First-principles data

1. Re2P (space group Pnma): PBE atomic volume 13.9 A^3/atom [experiment: volume = 13.62 Å³/atom (diffraction)]
2. AuFeI4 (space group I-4): r2SCAN atomic volume 39.0 A^3/atom